First-principles data

PW91 run on Cd3SSeTe (Imm2) finished: calculated minimum vertical band gap = 0.412 eV
r2SCAN meta-GGA run on L12 LiAl3, (111) face, 16.3 Å thick layer finished: surface energy γ = 0.86 J m⁻²
AM05 run on Mg4SnSiO8 (F-43m), neutral Sn-on-Mg antisite, 28-atom cell, from the pure elements (remark: doubtful: it includes the strain energy of another functional's geometry) finished: formation energy E_f = 4.95 eV
WC run on ruthenium diboride (RuB2) (Pmmn) finished: near-Fermi-level density of states (DOS, window half-width ≈ 0.4 eV) = 0.255 states/eV per atom
DFT (PBE) run on InAg3O2 (R-3m), Hg substituting for In, 1 in 4 finished: a-axis length = 6.375 angstrom, c-axis length = 10.25 angstrom, doped-site bond distance d_avg, averaged over the 2 nearest neighbours = 2.776 angstrom, ΔV_atom/V_atom = -0.146 %
DFT (PBEsol) run on GeSiO4 (C2221) finished: average volume per atom = 14.6 Å³/atom
DFT (PBEsol) run on MgZn2O3 (Imm2), (010) surface, 4.8 Å film finished: ionization potential = 5.92 eV
r2SCAN meta-GGA run on wurtzite cadmium selenide (P6_3mc), (10-10) face, 11.4 Å thick layer (remark: doubtful: it includes the strain energy of another functional's geometry) finished: surface energy γ = 0.32 J m⁻²
DFT-LDA run on Pb2SeTe (R-3m), neutral Se vacancy, 28-atom cell (remark: doubtful) finished: calculated maximum bandgap in the neighbourhood of the Fermi energy = 0.225 eV [lab value: undoped PbSe0.5Te0.5 (alloy, Fm-3m): band gap = 0.3 eV (300 K, optical gap)]
DFT (PBE) run on TaSi2C2Sn (P3m1), (11-20) surface, 9.3 Å film finished: average nearest-neighbor distance ⟨dNN⟩ = 2.038 angstrom, distance between the top and bottom atomic planes of the slab = 8.634 angstrom, minimum interatomic distance = 1.777 angstrom
DFT-LDA run on carbon (C) (R-3m), two-dimensional crystal, 1 monolayer (remark: doubtful) finished: WF = 4.56 eV [lab value: C (graphene monolayer, P63/mmc): work function = 4.63 eV (monolayer, ultraviolet photoelectron spectroscopy)]
r²SCAN+D3(BJ) run on SnS2 (I-42d), (110) surface, 12.2 Å film (remark: doubtful: it includes the strain energy of another functional's geometry) finished: surface energy γ = 0.72 J m⁻²